formula	space group	system	functional	result	experiment
K$_{2}$CuNbSe$_{4}$	Fddd, no. 70	-	HSE06	computed least direct gap 2.22 eV	-
HfOS	P2$_{1}$3, no. 198	-	HSE06	computed band gap 4.0 eV	-
BaIr$_{2}$As$_{2}$	I4/mmm, no. 139	-	r2SCAN	magnetic moment 0.0 μB per atom	-
LiGe$_{2}$N$_{3}$	Cmc2$_{1}$, no. 36	start: r²SCAN	GW (G0W0 from r2SCAN)	computed band gap 4.8 eV	optical gap = 3.9 eV (at room temperature, by diffuse reflectance, on a powder)
TaNbN2	P-6m2	-	r2SCAN	bulk modulus 347 GPa	-
MnCo$_{2}$C	Cmcm, no. 63	-	r2SCAN	formation energy 0.2 eV per atom	-
Fe3TiTe4	P-43m	-	r2SCAN	formation energy -0.3 eV per atom	-
CsYMgTe$_{2}$Se	Cmcm, no. 63	-	HSE06, on r2SCAN+rVV10's cells	HSE06 gap's slope with pressure -115.3 meV per GPa; slope of the HSE06 band gap with the logarithm of the volume 2.64 eV	-